Benchmark for Er(OH)3 (P63/m)

Volume. Calculations give 8.3 Å³/atom with r²SCAN. In the lab it is 8.50 Å³/atom (diffraction).

Density. Calculations give 6.23 g/cm³ with r²SCAN. Measurements give 6.15 g/cm³ (single crystal, X-ray).

Formation energy. Calculations give -2.131 eV/atom with r²SCAN. In the lab it is -340.5 kcal/mol, or -2.109 eV/atom (formation enthalpy, 298 K).